formula, symmetry, case, method, remark, result, measured
zinc-blende GaSb, F-43m, -, MS2, -, TO phonon frequency at Γ 224 1/cm, "zone-centre TO phonon = 231 cm⁻¹ (zincblende, single crystal, 300 K, Raman scattering)"
B1 LaSe, -, -, vdW-DF2, -, average volume per atom 31 Å³/atom, volume = 27.65 Å³/atom (diffraction)
Cu3YBa2O7, Pmmm, -, vdW-DF-cx, -, incompressibility 129 GPa, "bulk modulus = 70.8 GPa (295 K, bulk YBCO with microcracks)"
SnIrZr, P-62c, -, r²SCAN, -, E_f -0.8 eV per atom, -
tetragonal BiOI, P4/nmm, -, "PBEsol, harmonic, on the crystal relaxed again in that", without LO-TO splitting, top zone-centre optical mode 437 1/cm, -
CeIn3, Pm-3m, -, PBEsol, -, Ce spin magnetic moment m_s 0.66 μ_B, "ordered moment = 0.65 μB (AuCu3 type, for Ce)"
rutile-type MgH2, -, on the r2SCAN structure, G0W0@r2SCAN, -, calculated bandgap 6.4 eV, -
rock-salt CaSe, Fm-3m, -, LAK, -, E_f -2.2 eV per atom, formation enthalpy = -88 kcal/mol (298 K)
otavite (CdCO3), -, -, "RPBE, Reuss's bound, as under hydrostatic pressure", -, incompressibility 72 GPa, "bulk modulus = 97 GPa (calcite structure, powder, 300 K, high-pressure energy-dispersive XRD)"
BaMn2Sb2, I4/mmm, -, rev-vdW-DF2, -, average volume per atom 26 Å³/atom, -
NaCaB5O6(OH)6·5H2O, P-1, -, BLYP, -, incompressibility 26 GPa, -
c-In2O3, -, -, HSE06, "of the electrons alone, at long wavelengths", refr. index 2.01; birefringence Δn 0.000, refractive index = 1.958
δ-Y2S3, P21/m, on the r2SCAN structure, "G0W0@r2SCAN, plus r2SCAN's shift by spin-orbit coupling", -, calculated bandgap 2.9 eV, band gap = 2.58 eV (monoclinic)
TiBr2, P-3m1, -, HSE06+D3, -, calculated direct band gap 2.62 eV, -
olivine Co2SiO4, -, -, vdW-DF3-opt2, -, calculated bandgap 0.0 eV, -
rhombohedral FeBiO3, R3c, -, rVV10, -, stiffness matrix element C33 137 GPa; stiffness matrix element C44 33.6 GPa; stiffness matrix element C66 43.0 GPa, "C44 = 40 GPa (by acoustic pump-probe spectroscopy, on a single crystal)"